First-principles data

## monoclinic HfO2 (001) [P21/c], 5.2 Å thick layer
HSE06@PBE results
computed band-gap energy: 6.13 eV
experiment: bulk HfO2 (P21/c): band gap 5.9 eV

## WCr2P3 (11-20) [P-6m2], 9.3 Å thick layer
MACE-MPA-0 (machine-learned potential) results
specific surface energy: 2.14 J m⁻²